Simulation summary

Cd2 S1 Se1 (No. 166)
functional: DFT-HSE06
volume per atom: 22 Å³ per atom

Ga1 Hf4 S8 (No. 216)
functional: HSE12
volume per atom: 22 Å³ per atom

Tl3AgH4 (Imm2)
functional: PET-OMat-S (machine-learned potential)
volume per atom: 19 Å³ per atom

Cs2 Cu1 F4 (No. 139)
functional: vdW-DF
volume per atom: 20 Å³ per atom

Pb1 W3 (No. 223), (111) plane strained biaxially by +1.5%
functional: mBEEF
volume per atom: 17 Å³ per atom

Si5 Sn1 (No. 21)
functional: GFN1-xTB (tight binding)
volume per atom: 23 Å³ per atom

Mg5SSeTe3 (R3m), +2.4% uniaxial strain along [1-100]
functional: DFT-PBEsol
volume per atom: 30 Å³ per atom

CrMoPt6 (P-6m2)
functional: DFT-r2SCAN
volume per atom: 15 Å³ per atom

Fe6 Ir1 Nb1 (No. 123)
functional: DFT-r2SCAN
volume per atom: 13 Å³ per atom

Mo1 O2 P1 Sr1 (No. 123), pressure: 8 GPa
functional: PET-MAD-S 1.6 (machine-learned potential)
volume per atom: 15 Å³ per atom

Ag4In (R-3m)
functional: BEEF-vdW
volume per atom: 20 Å³ per atom

In1 Lu1 Sc2 Se8 Tl4 (No. 12), pressure: 1 GPa
functional: DFT-r2SCAN
volume per atom: 26 Å³ per atom

TaCoNi2 (Pmmn)
functional: DFT-r2SCAN
volume per atom: 12 Å³ per atom

Ba1 Cu2 Se4 Si1 (No. 23)
functional: DFT-HSE06
volume per atom: 26 Å³ per atom

Al4 Cu3 Pt1 (No. 229)
functional: DFT-r2SCAN
volume per atom: 13 Å³ per atom

Ta1 V5 (No. 189)
functional: r2SCAN-L
volume per atom: 15 Å³ per atom

V4GaGeC2 (P-6m2)
functional: AM05
volume per atom: 12 Å³ per atom

Cd2 Pb1 Se1 Te2 (No. 156)
functional: SevenNet-0 (machine-learned potential)
volume per atom: 37 Å³ per atom

Cu2 Hf1 Pd1 Sc2 Zn3 (No. 38), (001) plane strained biaxially by -0.75%
functional: DFT-PBEsol
volume per atom: 16 Å³ per atom

Bi1 Cu2 In1 Sn1 (No. 12)
functional: DFT-HSE06
volume per atom: 22 Å³ per atom

Co1 Mn1 Ni6 (No. 25)
functional: DFT-PBEsol
volume per atom: 11 Å³ per atom

hexagonal titanium diboride
functional: DFT-PBEsol
volume per atom: 8 Å³ per atom
experiment: volume = 8.59 Å³/atom (diffraction)

Cu1 Nb1 (No. 129)
functional: DFT-r2SCAN
volume per atom: 15 Å³ per atom

TlCu7O4 (C2/m)
functional: SevenNet-l3i5 (machine-learned potential)
remark: doubtful: it relaxed to a cell whose proportions differ from the given one's by over 8%
volume per atom: 14 Å³ per atom

Br2 Cu1 Fe1 I2 (No. 1), (001) plane strained biaxially by +1%
functional: DFT-r2SCAN
volume per atom: 34 Å³ per atom

CdHg4SeTe4 (Imm2), -3% biaxial strain in the (001) plane
functional: r2SCAN+rVV10
volume per atom: 33 Å³ per atom

Al1 In1 Ni2 Ta2 (No. 115)
functional: HISS
volume per atom: 16 Å³ per atom

UCdO4 (R-3m)
functional: DFT-r2SCAN
volume per atom: 13 Å³ per atom
experiment: UCdO4 (Cmmm): volume = 14.09 Å³/atom (diffraction)

Cr1 Mo1 N4 V2 (No. 156), P3m1 ordered phase, 9% dissimilar pairs
functional: DFT-r2SCAN
volume per atom: 9 Å³ per atom

PdTe5 (C2/m)
functional: PET-MAD-S 1.6 (machine-learned potential)
remark: doubtful: it relaxed to a cell whose proportions differ from the given one's by over 8%
volume per atom: 30 Å³ per atom

O5 Sb1 Sr1 V1 (No. 2), (100) plane strained biaxially by -1%
functional: DFT-HSE06
volume per atom: 16 Å³ per atom

B1 Bi5 Ga3 In1 (No. 160)
functional: DFT-r2SCAN
volume per atom: 31 Å³ per atom